Computed values

[DFT (PBE)] rhombohedral ordered Sc0.75Al0.25N (#166), uniaxial strain ε = +2% along [11-20]: calculated bandgap = 0.17 eV
[DFT (LDA)] InGaN2 (P3m1), -1% biaxial strain in the (0001) plane: calculated direct band gap = 0.204 eV; vs measured: In0.5Ga0.5N (alloy, wurtzite, P63mc): band gap = 1.75 eV (film, 295 K, optical absorption)
[DFT (PBEsol)] rhombohedral AlInS3 (#161), -1% (0001) biaxial strain: calculated direct band gap = 1.783 eV
[MACE-MPA-0+D3(BJ) (machine-learned potential)] TaSbO5 (Pmmm): bulk elastic modulus = 184 GPa